HSE06 hybrid DFT gives K substituting for Ba (site 1 of 3) in Ba5SrO6 (C2/m) (1 in 10) (remark: doubtful: the cells may be in different spin or electronic states, so their differences needn't come from the stated change) a calculated largest Eg near the Fermi energy of 3.380 eV, a total spin magnetic moment of the cell of 1 μ_B and a maximum site-projected spin moment of 0.191 μ_B.

PBE0@PBE gives neutral O in an interstitial position (O_i) in ordered KI0.25Cl0.75 (Pm-3m) (supercell of 32 atoms) a calculated largest Eg near the Fermi energy of 5.042 eV and a calculated highest occupied to lowest unoccupied eigenvalue gap of 5.042 eV.

HSE06@PBE predicts that a neutral missing O atom (VO) (site 8 of 9) in LaYO3 (lanthanum yttrium oxide) (P3m1) (supercell of 45 atoms) has a calculated largest Eg near the Fermi energy of 4.026 eV and a calculated highest occupied to lowest unoccupied eigenvalue gap of 1.280 eV.

DFT (PBE) predicts that scheelite-type calcium selenate has a calculated largest Eg near the Fermi energy of 3.777 eV and a calculated highest occupied to lowest unoccupied eigenvalue gap of 3.777 eV.

HSE06 hybrid DFT predicts that a neutral W-on-Se antisite defect (WSe) in WSSe (P-6m2) (supercell of 24 atoms) has a calculated largest Eg near the Fermi energy of 0.584 eV and a calculated highest occupied to lowest unoccupied eigenvalue gap of 0.000 eV. Experiment gives WSSe (P3m1) an optical gap of 1.89 eV (film, 1 layer, 4 K, reflectance contrast and photoluminescence).

HSE06@PBE gives ordered Ge0.5Si2.5N4 (Pm) a calculated largest Eg near the Fermi energy of 5.456 eV and a calculated highest occupied to lowest unoccupied eigenvalue gap of 5.456 eV.

HSE06@PBE predicts that a neutral Se-on-Te antisite in W2S2SeTe (P3m1) (24-atom cell) has a calculated largest Eg near the Fermi energy of 1.054 eV and a calculated highest occupied to lowest unoccupied eigenvalue gap of 1.054 eV.

HSE06@PBE gives germanium disulfide-II a calculated largest Eg near the Fermi energy of 3.410 eV and a calculated highest occupied to lowest unoccupied eigenvalue gap of 3.410 eV. In the lab, GeS2 (phase not stated) shows a band gap of 3.4 eV.

HSE06 hybrid DFT predicts that a neutral S vacancy in RbLaS2 (R-3m) (under -2% of biaxial strain in the (0001) plane, 28-atom cell) has a calculated largest Eg near the Fermi energy of 3.186 eV, a calculated highest occupied to lowest unoccupied eigenvalue gap of 0.260 eV and a maximum site-projected spin moment of 0.001 μ_B. When RbLaS2 (R-3m) is measured, the optical gap is 3.84 eV (at room temperature, from photoluminescence excitation spectra, on an Eu-doped single crystal).

DFT (PBE) predicts that a neutral missing Ge atom (VGe) (next to 1 Ge and 2 P) in NaGe3P3 (Pmc21) (supercell of 28 atoms) (remark: doubtful: the cell, or its vacuum, may be too small for this result) has a calculated largest Eg near the Fermi energy of 1.159 eV and a calculated highest occupied to lowest unoccupied eigenvalue gap of 1.159 eV. In the lab, undoped NaGe3P3 (Pmc21) shows an optical gap of 2.06 eV (at an unstated temperature, by diffuse reflectance).

HSE06@PBE predicts that SnSiC2 (P3m1) has a calculated largest Eg near the Fermi energy of 1.837 eV and a calculated highest occupied to lowest unoccupied eigenvalue gap of 1.837 eV.

DFT (PBEsol) predicts that ordered Sc0.125Ga0.5Al0.375N (Pm) has a calculated largest Eg near the Fermi energy of 2.721 eV and a calculated highest occupied to lowest unoccupied eigenvalue gap of 2.721 eV.